With PBE, we obtain for Ga3PAs2(100) [Imm2] (3.9-Å-thick slab) a valence band maximum below the vacuum level of 5.20 eV.
With PBEsol, we obtain for a neutral Al-on-Sb antisite (Al_Sb) in ordered AlAs0.5Sb0.5 [R3m] (28-atom host supercell) an average displacement of first-nearest-neighbor atoms away from the defect site of -0.095 angstrom and a largest atomic shift in the host crystal of 0.194 angstrom.
Calculations on ordered Ba0.5Ca0.5TiO3 [Amm2] with PBEsol yield a unit-cell edge length a of 7.774 angstrom, a cell length b of 5.555 angstrom and a length of lattice vector c of 5.609 angstrom.
Calculations on a neutral Mo-on-W antisite (Mo_W) in ordered W0.5Mo0.5O3 [P4mm] (relative to the pure elements, supercell of 32 atoms) with rSCAN (remark: doubtful: it includes the strain energy of another functional's geometry) yield a defect formation enthalpy ΔH_f of 0.90 eV.
Calculations on the (010) surface of PbSn2O3 [P21/m] (5.9 Å film) with PBEsol yield an electron affinity (EA) of 3.59 eV.
With PBEsol, we obtain for a neutral Ga-on-In antisite (Ga_In) (next to 1 As and 3 P) in ordered In0.6Ga0.4P0.6As0.4 [Cm] (30-atom host supercell) a computed energy gap between occupied and unoccupied states of 0.057 eV.
With LDA, we obtain for a neutral N vacancy defect (Vac_N) in InTi2N MAX phase (32-atom host supercell) a D(E) averaged from about 0.4 eV below to about 0.4 eV above E_F of 0.598 states/eV per atom.
Calculations on eta-TiNi3 [P63/mmc] with PBEsol yield a D(E) averaged from about 0.4 eV below to about 0.4 eV above E_F of 0.287 states/eV per atom.
Calculations on Ta(110) [Im-3m] (14.1-Å-thick slab) with MACE-MPA-0 (machine-learned potential) yield a surface energy of 2.21 J/m². In experiments on Ta (bcc, Im-3m), the mean surface energy is 2.8 J/m².
With PBEsol, we obtain for a freestanding sheet of BiSb3Se2Te3S (remark: doubtful) a valence band maximum below the vacuum level of 4.99 eV.
Calculations on pyrite-type AuSb2(001) (13.6-Å-thick slab) with PBE yield a surface energy of 0.33 J/m².
With PBE, we obtain for a neutral Mg vacancy defect (Vac_Mg) (next to 2 Au and 10 Mg) in AuMg5 [R32] (24-atom host supercell) a D(E) averaged from about 0.4 eV below to about 0.4 eV above E_F of 0.374 states/eV per atom.
With rev-vdW-DF2, we obtain for a freestanding sheet of CrTiCl6 [C2] (1-layer) a valence band maximum below the vacuum level of 5.43 eV.
Calculations on Cd2Pb3S3Te2(11-20) [R3m] (8.4-Å-thick slab) with PBEsol yield an avg. NN distance r_NN of 2.692 angstrom, a slab thickness between the outermost nuclei of 8.064 angstrom and a shortest interatomic distance of 2.497 angstrom.
With PBE0, we obtain for Al2Ga2SiO8 [C2/m] a computed E_g^dir of 6.272 eV.
Calculations on K2S3 [Cmc21] with PBE yield a unit-cell edge length a of 7.328 angstrom, a cell length b of 10.21 angstrom, a length of lattice vector c of 7.543 angstrom, a ρ of 2.053 g/cm3, an avg. NN distance r_NN of 2.539 angstrom and a shortest interatomic distance of 2.110 angstrom. In experiments on it, a = 7.309, b = 9.914, c = 7.473 Å (diffraction, on the paper's own axes) and the density is 2.1 g/cm³.